{"compound": "Nb2SSe3", "space_group": "P3m1", "system": "neutral B interstitial, 24-atom cell", "method": "r²SCAN+D3(BJ)", "largest shift of a host atom [Å]": 0.159}
{"compound": "CoNi₂Cu₃", "space_group": "#47", "method": "MACE-MPA-0 (machine-learned potential)", "lowest optical phonon at the zone centre (negative if imaginary) [cm⁻¹]": 94.28}
{"compound": "ScTiAl₂O₆", "space_group": "#146", "method": "optB86b-vdW", "largest spin moment on one atom [μB]": 0.843}
{"compound": "Rb₂SbCl₆ (111)", "space_group": "#225", "system": "t_film = 11.7 Å", "method": "PBEsol", "mean distance to the nearest neighbour [Å]": 2.721, "distance between the film's outermost nuclei [Å]": 8.706, "shortest distance between two atoms [Å]": 2.503}
{"compound": "B20 NiSi", "space_group": "P213", "system": "(001) surface, 6.7 Å film", "lab value": "NiSi (Pnma): work function = 4.84 eV (approximate value)", "method": "PBE", "work function [eV]": 4.69}
{"compound": "ordered InSe₀.₅S₀.₅", "space_group": "#160", "system": "V_In⁰ (next to 1 In and 3 Se), 28-atom host supercell, chemical potentials taken from the elemental phases", "method": "PBE+D3(BJ)", "defect formation energy [eV]": 2.55}
{"compound": "ordered PtGe₀.₅Si₀.₅", "system": "(100) surface slab, approximately 7 Å thick, indexed in the ordered unit cell, with Sn on the outermost Ge sites", "method": "LDA", "work function [eV]": 4.94}
{"compound": "MgZn4O5", "space_group": "R3m", "system": "neutral O vacancy (site 2 of 5), 30-atom cell, from the pure elements", "method": "PBE+rVV10L", "remark": "doubtful: it includes the strain energy of another functional's geometry", "defect formation energy [eV]": 4.35}
{"compound": "IrNi₂Au", "space_group": "#47", "method": "PBE", "volume [Å³/atom]": 13.6}
{"compound": "Na₃AsSe₄ (100)", "space_group": "#114", "system": "t_film = 18.6 Å", "method": "PBE", "electron affinity [eV]": 4.79}
{"compound": "GaAlAs2", "space_group": "P1", "system": "Mg substituting for Al (site 1 of 3), 1 in 6", "method": "PBE", "lattice constant a [Å]": 4.076, "lattice constant b [Å]": 7.028, "lattice constant c [Å]": 10.84, "mean distance from the doped site to its 4 nearest neighbours [Å]": 2.570, "change in volume per atom [%]": 1.255}
{"compound": "Ti₃NbLi₄", "space_group": "#229", "method": "SevenNet-0 (machine-learned potential)", "remark": "doubtful: the cell and its end members may not have kept one structure", "energy of mixing from NbLi and TiLi in the Pm-3m structure [meV/atom]": 5.579}
{"compound": "cubic zirconium oxide sulfide", "method": "HSE06@PBE", "theoretical widest gap near the Fermi level [eV]": 3.742, "theoretical gap between filled and empty levels [eV]": 3.742}
{"compound": "Hf₄ZrCN₄", "space_group": "#160", "method": "SCAN", "density of states within about 0.4 eV of the Fermi level [states/eV per atom]": 0.283}
{"compound": "TiNbO₄", "system": "(010) surface slab, thickness ≈ 10 Å, indexed as {110} in the underlying tetragonal cell, Se substituted for the outermost O", "method": "r2SCAN", "theoretical band gap [eV]": 0.00}
{"compound": "CdCl2-type cadmium dibromide", "system": "2D form, layer count 3", "lab value": "bulk CdBr2 (R-3m): band gap = 4.5 eV", "method": "r²SCAN+D3(BJ)", "theoretical smallest direct gap [eV]": 3.654}
{"compound": "Pb₂SnI₆", "space_group": "#164", "system": "V_Sn⁰, supercell size: 36 atoms", "method": "r²SCAN+rVV10", "remark": "doubtful", "net spin moment of the cell [μB]": 2}
{"compound": "TaNiSi₂ (100)", "space_group": "#31", "system": "t_film = 6.1 Å", "method": "PBE", "density of states within about 0.2 eV of the Fermi level [states/eV per atom]": 0.563}
{"compound": "Pd₄Se (001)", "space_group": "#114", "system": "t_film = 8.5 Å", "method": "PBEsol", "mean distance to the nearest neighbour [Å]": 2.445, "distance between the film's outermost nuclei [Å]": 6.965, "shortest distance between two atoms [Å]": 2.419}
{"compound": "NbCoNiSi₂ (100)", "space_group": "#119", "system": "t_film = 7.1 Å", "method": "PBEsol", "work function [eV]": 4.73}
{"compound": "HfZrGe₂O₈", "space_group": "#82", "system": "F_O (site 1 of 2), on 1 of 16 sublattice sites", "method": "PBE", "theoretical widest gap near the Fermi level [eV]": 2.429, "theoretical gap between filled and empty levels [eV]": 0.429}
{"compound": "Th", "space_group": "Fm-3m", "system": "(110) surface, 10.5 Å film", "lab value": "bulk Th (Fm-3m): band gap = 0 eV (a metal, no gap)", "method": "WC", "theoretical band gap [eV]": 0.00}
{"compound": "MgZn2-type YRe₂ (101̄0)", "system": "t_film = 4.7 Å", "lab value": "bulk YRe2 (C14, P63/mmc): band gap = 0 eV (a metal, no gap)", "method": "r2SCAN", "theoretical band gap [eV]": 0.00}
{"compound": "Li3FeF6", "space_group": "P-31m", "system": "O substituting for F, 16.7% O", "method": "LDA", "lattice constant a [Å]": 4.740, "lattice constant c [Å]": 4.675, "mean distance from the doped site to its 4 nearest neighbours [Å]": 1.972, "change in volume per atom [%]": -1.727}
{"compound": "1T-SnSe2", "space_group": "P-3m1", "system": "sheet, 5 layers", "lab value": "bulk SnSe2 (CdI2 type, P-3m1): smallest direct gap = 1.62 eV (single crystal, 300 K, forbidden direct transitions, optical absorption edge)", "method": "HSE06@PBE", "theoretical smallest direct gap [eV]": 1.444}
{"compound": "Mg8SiGe3", "space_group": "Pm-3m", "method": "PBE", "volume [Å³/atom]": 21.8}
{"compound": "HfSnSe₄", "space_group": "#10", "method": "SevenNet-l3i5 (machine-learned potential)", "remark": "doubtful: it includes the strain energy of another functional's geometry", "energy of formation [eV/atom]": -0.82}
{"compound": "InAl₂PAs₂ (100)", "space_group": "#119", "system": "t_film = 10.1 Å", "method": "HSE06@PBE", "theoretical smallest direct gap [eV]": 1.802}
{"compound": "4H-germanium", "system": "Sb_Ge (site 1 of 2), on 1 of 32 sublattice sites", "method": "r2SCAN", "remark": "doubtful", "substitution energy [eV]": 0.78}
{"compound": "β-elemental tin (100)", "space_group": "#141", "system": "t_film = 14.5 Å", "method": "LDA", "mean distance to the nearest neighbour [Å]": 2.963, "distance between the film's outermost nuclei [Å]": 11.60, "shortest distance between two atoms [Å]": 2.960}
{"compound": "InSc2N3", "space_group": "P3m1", "system": "(11-20) surface, 6.9 Å film", "method": "PBE", "theoretical band gap [eV]": 1.41}
{"compound": "HfSnO₄", "space_group": "#8", "system": "V_O⁰ (site 2 of 8), supercell size: 36 atoms", "method": "HSE06@PBE", "theoretical widest gap near the Fermi level [eV]": 3.625, "theoretical gap between filled and empty levels [eV]": 0.711}